Simulation summary

Q: What does GFN1-xTB (tight binding) give for Ti (space group Fm$\bar{3}$m, #225)?
A: The longitudinal acoustic velocity (polycrystalline average) is 7.333 km s⁻¹, the polycrystalline transverse sound velocity is 3.745 km s⁻¹ and the elastic-constant Debye temperature T$_{D}$ is 473.5 K.
In the lab, Ti (P63/mmc) shows a longitudinal speed of sound of 6070 m/s (298 K), a transverse speed of sound of 3.2 km/s (293 K) and a Debye temperature of 430 K (approximate).

Task: estimate the DFT (PBEsol) result for AlGa2N3 (space group Cm).
Answer: enthalpy of formation -0.9 eV/atom

Q: What does HSE06@PBE give for ordered W$_{0.5}$Mo$_{0.5}$S$_{2}$ (space group P$\bar{6}$m2, #187) (uniaxial strain ∥ [0001]: +1.5%, transverse dimensions constant)?
A: The computed bandgap is 1.5 eV.
Experiment gives unstrained W0.5Mo0.5S2 (alloy, P63/mmc) a band gap of 1.4 eV (photoluminescence at ambient conditions).

Task: estimate the DFT (PBEsol) result for C$_{3}$HfNb$_{4}$ (space group P6$_{3}$/mmc, #194) (-1.5% (0001) biaxial strain).
Answer: atomic volume 13 Å³ per atom

Q: What does RPBE+U give for Na$_{3}$O$_{4}$V (space group I$\bar{4}$2m, #121)?
A: The m$_{e}$* is 2.54 m_0.

Task: estimate the DFT (PBE) result for Ge$_{2}$Si$_{2}$TiV (space group F222, #22) (+0.8% uniaxial deformation along [100]).
Answer: atomic volume 15 Å³ per atom

Task: estimate the DFT (PBE) result for AlCo (space group Pmm2, #25) (uniaxial strain ∥ [001]: -2.25%, transverse dimensions constant).
Answer: magnetization M 0.4 μB per atom

Q: What does PET-OMat-S (machine-learned potential) give for MoSi2-type Ni$_{2}$Ta (remark: without LO-TO splitting)?
A: The top zone-centre optical mode is 248 1/cm.

Task: estimate the PBE+D3(BJ) result for α-Sn (space group Fd-3m).
Answer: atomic volume 36 Å³ per atom
When it is measured, the volume is 34.19 Å³/atom (diffraction).

Q: What does DFT-LDA give for CdMnSe2 (space group Cm) (+0.75% uniaxial strain along [001])?
A: The m$_{e}$* is 0.13 m_0.

Task: estimate the optB88-vdW result for GaP (space group P6$_{3}$/mmc, #194).
Answer: computed smallest direct gap 0.880 eV
Measurements on GaP (F-43m) find a smallest direct gap of 2.74 eV.

Task: estimate the PET-OMat-S (machine-learned potential) result for FeHf$_{2}$LiO$_{6}$ (space group R3, #146).
Answer: softest optical mode frequency at q = 0 (negative if unstable) 114.6 1/cm

Task: estimate the DFT (PBEsol) result for Sr2HfTiO6 (space group Amm2) (+1.2% uniaxial strain along [100]).
Answer: total energy per atom referenced to zero strain 1.482 meV atom⁻¹ and tension-positive uniaxial stress 3.217 GPa

Task: estimate the DFT (PBEsol) result for WReS3Se (space group #8).
Answer: density of states N(E) averaged over approximately E$_{F}$ ± 0.4 eV 0.391 states/eV per atom

Task: estimate the PET-MAD-S 1.6 (machine-learned potential) result for Si$_{5}$Sn (space group P3m1, #156).
Answer: atomic volume 22 Å³ per atom

Q: What does DFT-LDA give for ordered In$_{0.5}$Ga$_{0.5}$Sb (space group P3m1, #156) (remark: doubtful)?
A: The C$_{44}$ is 20.96 GPa, the ν (Hill average) is 0.291, the H$_{V}$ (empirical estimate) is 3.638 GPa, the longitudinal acoustic velocity (polycrystalline average) is 3.777 km s⁻¹, the polycrystalline transverse sound velocity is 2.051 km s⁻¹ and the elastic-constant Debye temperature T$_{D}$ is 216.8 K.

Task: estimate the rigid-ion Morse (force field) result for Ge$_{2}$O$_{8}$SiSn (space group Pmmn, #59).
Answer: highest Γ-point phonon frequency of the simulation cell 996.7 1/cm and total-energy difference E − E(ordered Imm2) -1.279 meV atom⁻¹

Q: What does r2SCAN meta-GGA give for CrIn$_{2}$O$_{6}$ (space group P$\bar{3}$1m, #162) (+3% uniaxial deformation along [0001])?
A: The computed smallest direct gap is 0.813 eV.

Q: What does DFT (PBE) give for ordered Hf$_{0.75}$Zr$_{0.25}$N (space group Cmmm, #65) (under 1.5 GPa pressure)?
A: The maximum first-shell N–neighbour separation r$_{max}$ is 2.304 Å and the ΔV/V$_{0}$ is -0.560 %.

Task: estimate the DFT (PBE) result for CGeHfSn (space group P3m1, #156).
Answer: density of states N(E) averaged over approximately E$_{F}$ ± 0.2 eV 0.483 states/eV per atom and average band velocity magnitude at E$_{F}$ 3.708 10⁵ m/s

Q: What does DFT (PBEsol) give for NiPt (space group R$\bar{3}$m, #166)?
A: The lattice parameter along the a axis is 2.677 Å, the c-axis lattice parameter is 12.56 Å, the theoretical density is 16.21 g/cm3 and the mean nearest-neighbor separation is 2.603 Å.

Q: What does HSE06 hybrid DFT give for Pb$_{6}$S$_{5}$Se (space group P$\bar{6}$m2, #187)?
A: The computed bandgap is 1.8 eV.

Task: estimate the DFT-LDA result for Ni9In3C (space group P4/mmm).
Answer: density of states N(E) averaged over approximately E$_{F}$ ± 0.4 eV 0.778 states/eV per atom

Q: What does PET-MAD-S 1.6 (machine-learned potential) give for As$_{2}$K$_{2}$Sn (space group Ibam, #72) (remark: without LO-TO splitting)?
A: The top zone-centre optical mode is 231 1/cm.

Q: What does DFT (PBE) give for CdZnSeTe (space group P3m1) (+1% biaxial strain in the (0001) plane)?
A: The atomic volume is 30 Å³ per atom.

Task: estimate the MACE-MPA-0 (machine-learned potential) result for Co$_{4}$Fe$_{5}$Mn (space group P4/mmm, #123).
Answer: bulk modulus B 179 GPa

Q: What does HSE06@PBE give for Cs2Au2I3Cl3 (space group Fmm2) (-1.2% uniaxial strain along [001])?
A: The computed bandgap is 1.1 eV.

Q: What does GLLB-SC give for h-BN (-2.4% uniaxial deformation along [0001])?
A: The computed smallest direct gap is 6.207 eV.
As measured, BN (hexagonal (h-BN), P63/mmc) has a smallest direct gap of 6.45 eV (film, doped, 300 K, photocurrent excitation spectroscopy).

Task: estimate the r2SCAN+rVV10 result for ordered SnS$_{1.6}$Se$_{0.4}$ (space group P$\bar{3}$m1, #164) (remark: doubtful: it includes the strain energy of another functional's geometry).
Answer: enthalpy of formation -0.5 eV/atom

Task: estimate the r2SCAN meta-GGA result for a sheet of MoReS4.
Answer: density of states N(E) averaged over approximately E$_{F}$ ± 0.2 eV 0.599 states/eV per atom

Q: What does DFT (PBEsol) give for GeMgN$_{2}$ (space group R3m, #160) (under 10 GPa pressure)?
A: The lattice parameter along the a axis is 3.138 Å, the c-axis lattice parameter is 15.92 Å, the theoretical density is 4.586 g/cm3, the mean nearest-neighbor separation is 1.856 Å and the ΔV/V$_{0}$ is -5.974 %.
As measured, GeMgN2 (Pna21) at ambient pressure has a density of 4.41 g/cm³ (X-ray density, X-ray powder diffraction).

Task: estimate the DFT (PBE) result for Cs4TiGeCl12 (space group R-3m).
Answer: softest optical mode frequency at q = 0 (negative if unstable) 23.30 1/cm, average high-frequency dielectric constant 2.835 and orientationally averaged refractive index in the long-wavelength limit 1.684